Calculated properties

* Ba4BiInO8 in Cmmm: DFT (PBEsol) volume 17 Å³/atom
* rhombohedral Ca4LaTe5 in #166: r2SCAN+rVV10 shear modulus 28 GPa, Young's modulus 69 GPa
* trigonal Ba2H2S in #164: r2SCAN+rVV10 volume 26 Å³/atom
* orthorhombic Ba3O in #67: DFT-LDA volume 48 Å³/atom
* tetragonal NbAuAl2 in #123: r2SCAN meta-GGA formation energy -0.5 eV/atom
* trigonal ordered In2Se0.5S2.5 in #156: r2SCAN+rVV10 net magnetic moment 0.0 μB/atom
* cubic HoBi in #225: r2SCAN meta-GGA bulk modulus 60 GPa
* triclinic LuBi17In6O36 in #1, (2-10) surface: r2SCAN meta-GGA surface energy 0.4 J/m2
* tetragonal HfTaVN in #129, (110) surface: r2SCAN meta-GGA surface energy 2.2 J/m2
* Cr4Re in I4/m, (100) surface: r2SCAN meta-GGA work function 4.1 eV
* hexagonal Ti2Ga in #194: revTPSS volume 16 Å³/atom; vs observed: volume = 16.15 Å³/atom (diffraction)
* cubic Cd12Zn3GeSe16 in #217: r2SCAN+rVV10 net magnetic moment 0.0 μB/atom
* ThSiO4 in I41/amd: the study of doping limits (r2SCAN, against HSE06's band edges) p-type doping limit above the valence-band top 0.80 eV
* orthorhombic YFe2SiC in #63, (111) surface: r2SCAN+rVV10 surface energy 2.4 J/m2
* orthorhombic Ca2Rh2Zn in #71: r2SCAN meta-GGA volume 20 Å³/atom
* YNiSb in F-43m: r2SCAN+rVV10 theoretical band gap 0.4 eV
* BaGd2Mn2O7 in P42/mnm: r2SCAN meta-GGA theoretical band gap 0.0 eV
* rhombohedral Sr2NBr in #166: the study of doping limits (r2SCAN+rVV10, against HSE06's band edges) n-type doping limit below the conduction-band bottom -0.49 eV, p-type doping limit above the valence-band top 0.74 eV, higher doping limit 0.74 eV
* monoclinic KCdB3O6 in #15: r2SCAN meta-GGA bulk modulus 45 GPa
* tetragonal Tl2PbBi in #99: DFT (PBEsol) volume 30 Å³/atom
* defect chalcopyrite CdGa2Se4: the study of doping limits (r2SCAN, against HSE06's band edges) n-type doping limit below the conduction-band bottom 0.131 eV, p-type doping limit above the valence-band top 0.64 eV
* Gd2SiO5 in P21/c: r2SCAN+rVV10 shear modulus 64 GPa, Young's modulus 167 GPa
* cubic CuAl5O8 in #216: r2SCAN+rVV10 density 4.23 g/cm³, energy above competing phases 118 meV/atom, cohesive energy 6.21 eV/atom
* CsCeCdTe3 in Cmcm: r2SCAN+rVV10 formation energy -1.3 eV/atom